In experiments on unstrained Bi8Te9 (R-3m), the volume is 34.02 Å³/atom (diffraction). Within PBE+D4, Bi8Te9 (R-3m) (+0.75% biaxial strain in the (0001) plane) is found to have a volume of 34.4 Å³/atom.

Within DFT-PBE, PbSnSTe (R3m) (-1.2% biaxial strain in the (0001) plane) is found to have a volume of 30.0 Å³/atom.

Within DFT (LDA), TiMoCN (P3m1) is found to have a volume of 9.6 Å³/atom.

MoRuSe2Te2 (P2/m) (at 1 GPa) was studied in DFT (LDA), where its volume equals 21.1 Å³/atom.

HgCdSeTe (Pmm2) was studied in DFT-PBEsol, where its volume equals 31.5 Å³/atom.

Ge5Si3 (P3m1) (+3.6% uniaxial strain along [1-100]) was studied in DFT-PBE, where its volume equals 23.0 Å³/atom.

Within DFT-r2SCAN, Ni3Cu3Sn2 (Pmm2) (+3% biaxial strain in the (100) plane) is found to have a volume of 13.6 Å³/atom.

Al4S3Se3 (P2/m) (-0.75% uniaxial strain along [100]) was studied in MACE-MPA-0+D3(BJ) (machine-learned potential), where its volume equals 19.6 Å³/atom.

Within r²SCAN+D3(BJ), Mo4Se5S3 (Cm) (-0.5% uniaxial strain along [010]) is found to have a volume of 19.5 Å³/atom.

FeCoSi4 (R-3m) (at 5 GPa) was studied in optB88-vdW, where its volume equals 12.7 Å³/atom.

Hg2ZnTe3 (C2) was studied in RPBE+D3, where its volume equals 30.4 Å³/atom.

HfNbO4 (P-4m2) (-2.4% uniaxial strain along [110]) was studied in DFT-PBE, where its volume equals 10.9 Å³/atom.

MgZn5O6 (C222) (-1.5% uniaxial strain along [001]) was studied in rigid-ion Morse (force field), where its volume equals 11.7 Å³/atom.

Within DFT-PBEsol, Mn6ZnSnC2 (P4/mmm) (+3.6% uniaxial strain along [100]) is found to have a volume of 11.4 Å³/atom.

Within DFT-r2SCAN, W4Ag3 (Fmm2) (-3% uniaxial strain along [001]) is found to have a volume of 16.1 Å³/atom.

Cu2AuIn (F-43m) was studied in SevenNet-l3i5 (machine-learned potential), where its volume equals 16.1 Å³/atom.

Within PW91, InC (P63/mmc) is found to have a volume of 16.5 Å³/atom.

MgCdSn2O6 (R3) (+1% biaxial strain in the (0001) plane) was studied in MACE-MPA-0 (machine-learned potential), where its volume equals 12.7 Å³/atom.

In the lab, Th2BiN2 (I4/mmm) at ambient pressure shows a volume of 22.62 Å³/atom (diffraction). Th2BiN2 (I4/mmm) (at 4 GPa) was studied in optB86b-vdW, where its volume equals 21.9 Å³/atom.

BaAu4Bi2 (R-3m) (-2% biaxial strain in the (0001) plane) was studied in PET-MAD-S 1.6 (machine-learned potential) (remark: doubtful: it relaxed to a cell whose proportions differ from the given one's by over 8%), where its volume equals 25.7 Å³/atom.

Within DFT-PBEsol, Pd2CoNiO4 (P2/m) (-1.5% uniaxial strain along [001]) is found to have a volume of 10.2 Å³/atom.

Within SevenNet-0 (machine-learned potential), CeNiSi2 (Cmcm) is found to have a volume of 17.0 Å³/atom.

Within DFT-PBEsol, MnFeCoNi5 (Pmm2) is found to have a volume of 10.7 Å³/atom.

In5AlPSb5 (Cm) (+2% uniaxial strain along [100]) was studied in DFT-PBE, where its volume equals 34.1 Å³/atom.

When unstrained InGaO3 (P63/mmc) is measured, the volume is 11.42 Å³/atom (diffraction). Within DFT-PBEsol, monoclinic InGaO3 (C2/m) (-3% biaxial strain in the (001) plane) is found to have a volume of 11.9 Å³/atom.

Pb2InVO6 (Pmm2) (+1% biaxial strain in the (001) plane) was studied in DFT (LDA), where its volume equals 14.0 Å³/atom.

NbMoSe4 (P-6m2) was studied in rVV10, where its volume equals 21.9 Å³/atom.

Sn5Ge (F222) (-3% biaxial strain in the (001) plane) was studied in PET-OMAD-S (machine-learned potential), where its volume equals 24.7 Å³/atom.

Within MACE-MPA-0 (machine-learned potential), Ni3Au3Sn2 (Amm2) is found to have a volume of 16.5 Å³/atom.

Within optB88-vdW, W2Se3S (Cm) (+1.5% biaxial strain in the (100) plane) is found to have a volume of 21.1 Å³/atom.

Within PET-MAD-S 1.6+D3(BJ) (machine-learned potential), wurtzite MgSe is found to have a volume of 25.9 Å³/atom.

Within DFT-r2SCAN, AlBAs2 (P-4m2) is found to have a volume of 18.1 Å³/atom.